tricarbon disulfide (space group Cmce), at 2 GPa by HSE06+D3 → lowest zone-center optical phonon frequency (negative if imaginary) 32.74 cm-1
Freon 31 (space group P21), at 1 GPa by HSE06+D3 (remark: without LO-TO splitting) → highest-frequency Γ mode without LO–TO splitting 3224 cm-1
MnCoPtNi (space group Pmmm), -0.75% biaxial strain in the (001) plane by MACE-MPA-0 (machine-learned potential) → lowest zone-center optical phonon frequency (negative if imaginary) 146.1 cm-1
8H-SiC (space group P63mc), +1.5% uniaxial strain along [1-100] by PBEsol → average volume per atom 10.4 A^3/atom [experimental value: unstrained SiC (8-layer polytype, P63mc): volume 10.34 Å³/atom (diffraction)]
CsRbLi2S2 (space group P4mm) by SG4 → computed E_g^dir 2.880 eV
AgNi5 (space group Cmmm) by r2SCAN → average DOS within approximately ±0.2 eV of the Fermi level 1.262 states/eV per atom, spin polarization ratio near the Fermi energy -76.90 %, maximum local spin moment 0.775 μB
tetragonal strontium hafnium oxide, +1% biaxial strain in the (001) plane by r2SCAN (remark: without LO-TO splitting) → highest-frequency Γ mode without LO–TO splitting 824 cm-1
GaAg2Y3 (space group P4/mmm) by HSE12s → average volume per atom 23.9 A^3/atom
bismuth oxytelluride (space group I4/mmm), +3% uniaxial strain along [001] by PBEsol → average DOS within approximately ±0.2 eV of the Fermi level 0.074 states/eV per atom, total energy per atom referenced to zero strain 4.397 meV per atom, uniaxial normal stress (compression negative) 2.362 GPa
Sr3SSe2 (space group Immm) by r²SCAN-L (remark: doubtful) → m_e* 0.42 m0
Zn3MnBa4Ge4 (space group I-42m) by PBEsol → stiffness matrix element C13 21.24 GPa, stiffness matrix element C33 40.24 GPa, stiffness matrix element C44 18.86 GPa, maximum local spin moment 3.663 μB, Poisson's ratio (Voigt–Reuss–Hill average) 0.211, longitudinal sound velocity v_l (polycrystalline) 3.239 km s⁻¹
zinc metasilicate (space group Pm-3m) by rigid-ion Morse (force field) → Voigt–Reuss–Hill shear modulus 113.6 GPa, E_Hill 290.3 GPa, stiffness matrix element C11 293.9 GPa, stiffness matrix element C12 179.8 GPa, stiffness matrix element C44 179.7 GPa, Poisson's ratio (Voigt–Reuss–Hill average) 0.278
MgCu2SiSeSTe2 (space group Cm) by HSE06 → average distance d_avg from Se to the 4 nearest atoms 2.487 angstrom, average distance d_avg from S to the 4 nearest atoms 2.337 angstrom
AgReO4 (space group I41/a) by PBEsol → computed band gap E_g 1.80 eV
BaSrPt2Ga2Sn4 (space group Amm2) by PET-OMat-S (machine-learned potential) → bulk modulus 59 GPa
Tl3Bi3Se2STe3 (space group Cm) by LDA (remark: doubtful: the gap is so narrow that the bands may be crossed or inverted) → computed E_g^dir 0.135 eV
Al2CuIr (space group Fm-3m) by HISS → stiffness matrix element C44 117.8 GPa, Poisson's ratio (Voigt–Reuss–Hill average) 0.352
PtMgLiSb (space group F-43m) by N12 → average DOS within approximately ±0.2 eV of the Fermi level 0.154 states/eV per atom, ⟨v_F⟩ 6.267 10⁵ m/s
NaCl2 (space group C2/m) by BEEF-vdW → average volume per atom 27.0 A^3/atom
LiYS2 (space group R-3m) by WC → average volume per atom 19.7 A^3/atom
rutile tin(IV) oxide, +3% shear strain between [100] and [001] by r²SCAN+rVV10 → total energy per atom referenced to zero strain 3.429 meV per atom, shear stress 3.042 GPa
SnNiSc (space group F-43m) by LDA (remark: without LO-TO splitting) → highest-frequency Γ mode without LO–TO splitting 234 cm-1
Zr4CN2 (space group I4/mmm) by PBEsol → average volume per atom 13.9 A^3/atom
Ga2Mn (space group P6/mmm) by HISS → average volume per atom 17.2 A^3/atom